| crystal | symmetry | case | lab value | theory | volume [A^3/atom] |
|---|---|---|---|---|---|
| rhombohedral SbCrO3 | R3c | - | - | SOGGA11 | 12 |
| β-gallium(III) nitride | - | at 12 GPa | GaN (P63mc) at ambient pressure: volume 11.52 Å³/atom (diffraction) | GFN1-xTB (tight binding) | 12 |
| trigonal ordered In0.25Al0.75P0.75As0.25 | P3m1 | - | - | PET-OMat-S (machine-learned potential) | 23 |
| Cd3HgSe4 | R3m | - | - | HSE12s | 29 |
| MoW | Amm2 | - | - | SevenNet-0 (machine-learned potential) | 16 |
| hexagonal Nb3Te4 | P63/m | - | volume 25.69 Å³/atom (diffraction) | vdW-DF3-opt2 | 26 |
| cubic ordered Ta0.25Nb0.75CoGe | P-43m | - | - | SevenNet-0 (machine-learned potential) | 16 |
| orthorhombic Al5N3PAs | Imm2 | - | - | hybrid DFT (HSE06) | 14 |
| NbSnPt2Se8 | P2/m | - | - | optB88-vdW | 24 |
| AsSCl | P3m1 | - | - | rev-vdW-DF2 | 22 |
| trigonal NbVRuC | P-3m1 | - | - | DFT (PBEsol) | 12 |
| tetragonal ordered GaP0.5Sb0.5 | I-42d | - | - | PET-MAD-S 1.6 (machine-learned potential) | 24 |
| monoclinic ordered In0.5Al0.5Se | C2/c | - | - | WC | 25 |
| hexagonal close-packed aluminum | - | -0.8% uniaxial strain along [0001] | unstrained Al (Fm-3m): volume 16.41 Å³/atom (diffraction) | EAM (force field) | 17 |
| monoclinic InGa3N3As | Cm | - | - | DFT (r2SCAN) | 15 |
| rhombohedral BaAgCuSi | R3m | - | - | MS-B86bl | 23 |